compound; space group; case; method; remark; result; experiment
InNaS4Sn; I-4, tetragonal; Sn-on-In antisite; r²SCAN+rVV10 with HSE06 band edges; -; "unpaired electrons (charge +1) 0.00; unpaired electrons (charge 0) 1; unpaired electrons (charge -1) 0.00"; -
LaOSbZn; P4/nmm, tetragonal; C dopant on a Sb site; r²SCAN with HSE06 band edges; -; "transition level above valence band (0/-1) 0.01 eV; transition level below conduction band (0/-1) 0.57 eV"; -
indium tellurate; P321, trigonal; F dopant on an O site, 6g position, fractional coordinates 0.13, 0.59, 0.27, growth environment where the defect forms most readily; r²SCAN with HSE06 band edges; further charges may be stable; "formation energy with Fermi level at valence band top (charge +1) -2.08 eV; formation energy with Fermi level at valence band top (charge -1) 4.69 eV"; -
orthorhombic barium disilicate; -; N dopant on an O site, Wyckoff site 4c, atomic coordinates 0.34, 0.25, 0.04; r²SCAN with HSE06 band edges; further charges may be stable; emission width at 300 K (electron capture at charge 0) 0.81 eV; -
(100) cesium silver bismuth bromide surface; Fm-3m, cubic; terminated by a half layer of Cs2Br2, with AgBiBr4 beneath, from the bulk band edges; r²SCAN+rVV10; -; ionization energy 4.70 eV; Cs2AgBiBr6 (cubic double perovskite, Fm-3m): ionisation energy = 5.75 eV (film, UPS)
(110) Al3La5Ni2 surface; Cmcm, orthorhombic; La-terminated, with La2Al beneath; r2SCAN; -; tensile surface stress averaged over directions 1.0 N/m; -
La2Ni2Al; C2/c; (001) surface, ending in half a plane of Al over La; r2SCAN; -; tensile surface stress averaged over directions 1.0 N/m; -
(112) Cr2CuNiO8 surface; C2/m, monoclinic; O-terminated, with 2 O, O and Cr beneath; r²SCAN+U; -; surface energy 0.50 J/m2; -
CaIn2S4; Cccm; In on S's site, site 8l at 0.21 0.93 0; r²SCAN with HSE06 band edges; further charges may be stable; emission width at 300 K (electron capture at charge +3) 0.38 eV; -
(213) BaCe2FeS5 surface; I4/mcm, tetragonal; S-terminated, with BaFeS and CeS beneath; r2SCAN; -; work function 3.85 eV; -
C8H6Br2CdN4; Cmcm; (001) surface, ending in Br over CdC8N4H6; r²SCAN+rVV10; -; outer atoms move out from slab middle (Br) 0.12 Å; -
CdCu2S4Si; Pmn21, orthorhombic; Cu vacancy defect, at the allowed chemical potentials that minimize its formation energy; r²SCAN with HSE06 band edges; -; "formation energy with Fermi level at valence band top (charge 0) 0.92 eV; formation energy with Fermi level at valence band top (charge -1) 1.05 eV"; -